Calculated properties

SOGGA predicts that SnAg₂MgS₄ [P4̄2m] has a volume per atom of 22.9 A^3/atom.
r²SCAN gives Ti₃HfCN [Amm2] a volume per atom of 13.5 A^3/atom.
EAM (force field) gives TiAg2 [P4/nmm] a volume per atom of 17.5 A^3/atom.
r²SCAN+D4 predicts that AgCu₃Cl₄ [I4̄2m] has a volume per atom of 20.6 A^3/atom.
GGA-PBEsol predicts that Pd₈CuCo [Cmmm] (at a pressure of 3 GPa) has a volume per atom of 13.7 A^3/atom.
rigid-ion Morse (force field) gives Mg₂GeO₄ [Fd3̄m] (ε_biax = -2% in the (001) plane) a volume per atom of 10.2 A^3/atom. In experiments on unstrained Mg2GeO4 (Fd-3m), the volume is 10.01 Å³/atom (diffraction).
r²SCAN+rVV10 gives IrTa₇ [I4/mmm] a volume per atom of 17.2 A^3/atom.
HSE03 predicts that M-TaYO₄ [C2/c] has a volume per atom of 12.2 A^3/atom. As measured, TaYO4 (P2/c) has a volume of 12.25 Å³/atom (diffraction).
GGA-PBEsol predicts that HgCd₂MgSe₄ [I4̄2m] (ε_biax = +2.4% in the (001) plane) has a volume per atom of 28.1 A^3/atom.
PET-OMat-S (machine-learned potential) predicts that Ca₂Li₂AsP [P4̄m2] has a volume per atom of 23.7 A^3/atom.
CAM-B3LYP predicts that chalcopyrite TlAgSe₂ [I4̄2d] (ε_biax = -1.5% in the (100) plane) has a volume per atom of 29.3 A^3/atom. As measured, unstrained TlAgSe2 (P-31m) has a volume of 28.01 Å³/atom (diffraction).
r²SCAN+D3(BJ)-ATM predicts that α-Ga₂O₃ [R3̄c] has a volume per atom of 9.6 A^3/atom. Measurements on Ga2O3 (C2/m) find a volume of 10.44 Å³/atom (273 K, diffraction).